First-principles data

Within PBEsol, SnCsBr2I [Amm2, #38] (uniaxial [001] strain of -2%) is found to have a volume of 40.6 A^3/atom.

Within EAM (force field), AgAu4 [C2/m, #12] (uniaxial [010] strain of +1.5%) is found to have a volume of 16.9 A^3/atom.

δ-WN [P-6m2] was studied in PBE, where its volume equals 10.3 A^3/atom. In the lab, it shows a volume of 10.23 Å³/atom (diffraction).

HgZn3S4 [P-4m2] (-1.2% biaxial strain in the (001) plane) was studied in PBEsol, where its volume equals 20.4 A^3/atom.

Within AM05, willemite-II Si3N4 [I-43d, #220] is found to have a volume of 9.7 A^3/atom. In experiments on Si3N4 (P63/m), the volume is 10.40 Å³/atom (295 K, diffraction).

InAlPSb [P3m1] (+2.25% biaxial strain in the (11-20) plane) was studied in PBEsol, where its volume equals 28.0 A^3/atom.

Ni3GeO4 [Cm, #8] (uniaxial [001] strain of -1%) was studied in rev-vdW-DF2, where its volume equals 9.8 A^3/atom.

Within PBEsol, In2GaAlN4 [Pm] (+2% uniaxial strain along [010]) is found to have a volume of 13.3 A^3/atom.

SiO2 [P6_222, #180] ((0001) biaxial strain, ε = +1.5%) was studied in MACE-MPA-0+D3(BJ) (machine-learned potential), where its volume equals 14.0 A^3/atom. As measured, unstrained SiO2 (P6222) has a volume of 13.23 Å³/atom (diffraction).

anatase-type SnO2 [I41/amd] (at 9 GPa) was studied in PBEsol (remark: doubtful), where its volume equals 13.1 A^3/atom. When SnO2 (P42/mnm) at ambient pressure is measured, the volume is 11.92 Å³/atom (diffraction).

TiMo5 [P4/mmm] (+1% uniaxial strain along [100]) was studied in CHGNet 0.3.0 (machine-learned potential), where its volume equals 15.9 A^3/atom.

C54 TiGe2 [Fddd] was studied in PBEsol, where its volume equals 15.5 A^3/atom. As measured, TiGe2 (Fddd) has a volume of 15.97 Å³/atom (diffraction).

Within PET-OMat-S+D3(BJ) (machine-learned potential), MnS [Cmc2_1, #36] (uniaxial [100] strain of -0.75%) is found to have a volume of 21.5 A^3/atom. In experiments on unstrained MnS (F-43m), the volume is 21.95 Å³/atom (diffraction).

SnPb3S2Se2 [Pmmm, #47] (uniaxial [100] strain of -2%) was studied in PBE, where its volume equals 27.9 A^3/atom.

Within optB88-vdW, PbInAsI2 [P-6m2, #187] is found to have a volume of 43.3 A^3/atom.

Within MACE-MPA-0 (machine-learned potential), HfTi3O8 [Cm] (at 5 GPa) is found to have a volume of 12.6 A^3/atom.